PbCo$_3$Ti$_3$Si$_2$ (space group P-62m)
functional: MACE-MPA-0 (machine-learned potential)
mean atomic volume: 14.8 Å³ per atom

CdI2-type PtSe$_2$, -2.25% (0001) biaxial strain
functional: DFT (LDA)
mean atomic volume: 18.9 Å³ per atom
observed: unstrained PtSe2 (P-3m1): volume = 20.18 Å³/atom (diffraction)